Benchmark for rhombohedral NaAsF6 (R-3)

### Lattice constant a
| source | value | notes |
|---|---|---|
| PBEsol | 5.297 Å | calculated |
| experiment | 5.336 Å | powder XRD |

### Lattice constant c
| source | value | notes |
|---|---|---|
| PBEsol | 14.2 Å | calculated |
| experiment | 13.979 Å | powder XRD |